When Cs₂MgMnCl₆ (I4/mmm, #139) is calculated with HSE12, the calculated largest gap near E_F is 5.294 eV, the calculated HOMO-LUMO gap is 5.294 eV and the largest single-site spin moment (m_max) is 4.669 μB.
We ran r2SCAN on a (101̄0)-oriented surface of Au₅Al (P6̄2m, #189) (17.2 Å thick film) (remark: doubtful: it includes the strain energy of another functional's geometry) and found that its surface formation energy is 0.96 J m-2.
When a sheet of ZnTeMoO6 (P21212) (1 layer) is calculated with r²SCAN+D3(BJ), the energy of cleavage is 0.54 J m-2.
We ran PBEsol on Au replacing Nb in fergusonite LuNbO₄ (C2/c, #15) (site fraction 1/4) and found that its substitutional energy is 11.28 eV.
When As replacing Se (site 1 of 4) in YPSe₄ (P1̄, #2) (site fraction 1/16) is calculated with r²SCAN+rVV10, the calculated largest gap near E_F is 1.024 eV and the calculated HOMO-LUMO gap is 0.000 eV.
When ZrPd₂Au (I4/mmm, #139) is calculated with EAM (force field), the elastic constant C44 is 48.11 GPa, the ν_VRH is 0.425, the longitudinal sound velocity v_l (polycrystalline) is 4.010 km/s, the speed of sound (shear waves, polycrystal) is 1.446 km/s and the θ_D^el is 187.4 K.
We ran PBEsol on a (0001)-oriented surface of Nb₂V₃Mo₂ (R3̄m, #166) (18.7 Å thick film) and found that its surface formation energy is 3.08 J m-2.
We ran r²SCAN+rVV10 on Ba₂SnGe (Amm2, #38) and found that its N(E) within ~0.2 eV of E_F is 0.310 states/eV per atom and its mean magnitude of the group velocity on the Fermi surface is 3.132 10⁵ m/s.
We ran DD-RSH-CAM on a neutral Ca antisite on the Mg site in Ca₂Mg₂CuP₃ (P6₃/mmc, #194) (48-atom supercell) and found that its calculated HOMO-LUMO gap is 1.291 eV.
When Sb replacing S in Fr₂MgS₂ (Ibam, #72) (site fraction 1/12) is calculated with r2SCAN, the substitutional energy is 3.20 eV.
We ran HSE06+D3 on a sheet of SiSe2 (P-4m2) (1 layer) and found that its VBM depth below vacuum is 5.45 eV.
We ran HSE06 on a neutral Sn-on-Ga antisite in Ca3PtGa3Sn2 (P31m) (27-atom cell) and found that its N(E) within ~0.4 eV of E_F is 0.221 states/eV per atom.
When Co replacing Cu in AuCu I (site fraction 1/16) is calculated with optB88-vdW (remark: doubtful: it includes the strain energy of another functional's geometry), the substitutional energy is 0.85 eV.
We ran r2SCAN on the (100) surface of PdCuAsO (P4/nmm) (3.9 Å film) and found that its electron work function is 5.17 eV.
When Mg₂Ir₅ZnB₂ (P4/mbm, #127) is calculated with r2SCAN, the lattice parameter along the a axis is 9.386 Å and the unit cell dimension c is 2.923 Å.
We ran PBEsol on AuSn₃Te₄ (R3m, #160) and found that its N(E) within ~0.4 eV of E_F is 0.420 states/eV per atom.
When a neutral Pb monovacancy in La₂PbI₂ (R3̄m, #166) (35-atom simulation cell, with respect to the elemental phases) is calculated with r²SCAN+rVV10 (remark: doubtful: it includes the strain energy of another functional's geometry), the formation enthalpy is 3.15 eV.
When LaLu3Al4O12 (Im-3m) is calculated with MS1, the electron effective mass is 0.48 m0.
We ran SevenNet-l3i5 (machine-learned potential) on MnFeAl4 (P4/mmm) and found that its V/N is 13.0 Å^3/atom.
We ran PBEsol on Cd replacing Zn in ScPt₆Zn (P4/mmm, #123) (site fraction 1/4) and found that its N(E) within ~0.4 eV of E_F is 0.686 states/eV per atom.
When a (001)-oriented surface of Ti₅CN₄ (I4/mmm, #139) (10.6 Å thick film) is calculated with HSE06, the calculated bandgap energy is 0.00 eV.
When a 2D sheet of SrO₄Cl₂ is calculated with r2SCAN, the VBM depth below vacuum is 5.00 eV.
When La substituting for K in KNbO3 (Pm) (1 in 6) is calculated with PBEsol, the lattice parameter along the a axis is 3.998 Å, the b-axis lattice constant is 3.987 Å, the unit cell dimension c is 3.995 Å, the doped-site bond distance d_avg, averaged over the 12 nearest neighbours is 2.738 Å and the relative change in volume per atom is -0.633 %.
When Y2MnNiO6 (C2/m) is calculated with PBEsol, the largest single-site spin moment (m_max) is 2.647 μB. Experimentally, Y2MnNiO6 (P21/c) has an ordered moment of 3.12 μB (for Mn, 10 K, neutron powder diffraction).